Simulation summary

Within PBE+D3, the (100) surface of AgCu2AuSn2 in I4mm (8.4 Å film) (remark: doubtful: it includes the strain energy of another functional's geometry) is found to have a surface energy σ of 1.1 J/m².

Within r²SCAN+rVV10, Ti-site Bi (Bi_Ti) in trigonal Hf3TiS5Se3 in #156 (substituted fraction x = 1/4) (remark: doubtful: it includes the strain energy of another functional's geometry) is found to have a ΔE_sub of 3.9 eV.

Na2SbNbO6 in Fm-3m was studied in PBE (remark: doubtful), where its hole effective mass mh* harmonically averaged over directions equals 1.516 m₀.

A neutral vacant N site (Va_N) (next to 1 Al, 4 Sc and 1 Y) in monoclinic YSc6AlN8 in #12 (32-atom cell, chemical potentials of the pure elements) was studied in PBE, where its defect formation energy equals 3.1 eV.

The (001) surface of RuPd2NiGe2 in P-4m2 (6.4 Å film) was studied in PBEsol, where its average nearest-neighbor distance ⟨dNN⟩ equals 2.529 Å, its separation of the film's two opposite outermost atomic planes equals 4.272 Å and its separation of the closest pair of atoms equals 2.490 Å.

Within PBE, Ti-site Al (Al_Ti) in orthorhombic TiGeO4 in #30 (substituted fraction x = 1/4) is found to have a total spin moment ms of the cell of 0.999 Bohr magnetons and a largest atomic spin magnetic moment of 0.175 Bohr magnetons.

Within PBE, a neutral vacant In site (Va_In) (site 4 of 4) in triclinic In4AsPO10 in #1 (32-atom supercell) is found to have a mean radial displacement of the defect's first coordination shell (positive outward) of 0.103 Å and a maximum host-atom displacement Δr_max of 1.123 Å.

Within PBEsol, neutral Al on the Ga site (Al_Ga) in orthorhombic GaAl2P2As in #44 (30-atom supercell) is found to have a mean radial displacement of the defect's first coordination shell (positive outward) of 0.004 Å and a maximum host-atom displacement Δr_max of 0.007 Å.

Within r2SCAN, NiZnSn2 in P-3m1 (under -2% of biaxial strain in the (0001) plane) is found to have a D(E) averaged from about 0.4 eV below to about 0.4 eV above EF of 0.363 states/eV per atom.

Within PBEsol, monoclinic ScTaAl2Si2 in #5 is found to have a computed band gap of 0.0 eV.

Within BLYP, rhombohedral InGaTe2 in #166 is found to have a computed band gap of 0.0 eV.

Sb at a substitutional site (Sb_Te) in t-Te (dopant: Sb, 11.1%) was studied in PBEsol+D3(BJ) (remark: doubtful), where its computed energy gap between occupied and unoccupied states equals 0.000 eV.

Within r2SCAN, a B27 TiSi(100) slab (6.5 Å thick layer) (remark: doubtful: it includes the strain energy of another functional's geometry) is found to have a surface energy σ of 2.4 J/m².

hexagonal BiTeI in #186 was studied in rVV10, where its hole effective mass mh* harmonically averaged over directions equals 0.701 m₀.

Within r²SCAN+D4, an atomically thin sheet of brucite MgH2O2 in #164 (number of layers: 5) is found to have a VBM depth below vacuum of 4.7 eV.

Within PBEsol, monoclinic Ni2Cu3 in #12 is found to have a cell volume per atom of 11 Å³ per atom.

zinc-blende GaN was studied in revPBE, where its cell volume per atom equals 12 Å³ per atom. In experiments on GaN (P63mc), the volume is 11.52 Å³/atom (diffraction).

Within vdW-DF-C09, an orthorhombic VWN2(100) slab in #44 (8.4 Å thick layer) (remark: doubtful: it includes the strain energy of another functional's geometry) is found to have a surface energy σ of 3.3 J/m².

As substituting for Si (site 9 of 9) in GeSi9 in R3m (1 in 36) was studied in PET-OMat-S (machine-learned potential), where its ΔE_sub equals 0.3 eV.

An atomically thin sheet of InSbS2Te was studied in LDA (remark: doubtful), where its VBM depth below vacuum equals 6.2 eV.

Within PET-OMAD-S (machine-learned potential), Ga-site Pb (Pb_Ga) (site 3 of 4) in triclinic Li2Ga2AlGe in #1 (substituted fraction x = 1/8) is found to have a ΔE_sub of 0.6 eV.

a rhombohedral Sn2AsI(11-20) slab in #166 (6.4 Å thick layer) was studied in LDA, where its D(E) averaged from about 0.2 eV below to about 0.2 eV above EF equals 0.353 states/eV per atom.

cubic VCoSi in #216 was studied in LDA, where its average electron effective mass equals 0.33 m₀.

Mn-site Ag (Ag_Mn) in orthorhombic MnAl2Te4 in #42 (substituted fraction x = 1/4) was studied in LDA (remark: doubtful: the moment doesn't fit the electron count, so bands are partly filled on this k-mesh), where its total spin moment ms of the cell equals 4.95 Bohr magnetons and its largest atomic spin magnetic moment equals 4.535 Bohr magnetons.

Within PBE, rhombohedral Sc3In2GaN6 in #146 is found to have an average high-frequency dielectric constant of 6.894 and a zero-frequency electronic refractive index (directional average) of 2.626.

monoclinic Pb3ZrTi2O9 in #6 was studied in r2SCAN, where its computed max. energy gap near EF equals 2.416 eV and its computed energy gap between occupied and unoccupied states equals 2.416 eV.

Within MACE-MPA-0+D3(BJ) (machine-learned potential), monoclinic TeCrO6 in #6 is found to have a cell volume per atom of 15 Å³ per atom.

Within r2SCAN, Cd-site Ga (Ga_Cd) in tetragonal CdO in #136 (substituted fraction x = 1/16) is found to have a computed energy gap between occupied and unoccupied states of 0.000 eV.

Within r2SCAN, monoclinic Ge2Sb4Se3Te5 in #8 is found to have a hole effective mass mh* harmonically averaged over directions of 1.584 m₀.

a cubic W(110) slab in #229 (8.9 Å thick layer) was studied in revPBE (remark: doubtful: it includes the strain energy of another functional's geometry), where its surface energy σ equals 3.1 J/m². Measurements on W (bcc, Im-3m) find a mean surface energy of 2.8 J/m².

Neutral Na on the Ti site (Na_Ti) (6-fold site) in rhombohedral NaBiTi2O6 in #146 (30-atom supercell) was studied in PBEsol, where its total spin moment ms of the cell equals 0.998 Bohr magnetons and its largest atomic spin magnetic moment equals 0.258 Bohr magnetons.

Within revTPSS, I-site Se (Se_I) in a sheet of In2SbI (dopant: Se, 25%) (remark: doubtful) is found to have a work function Φ of 4.7 eV.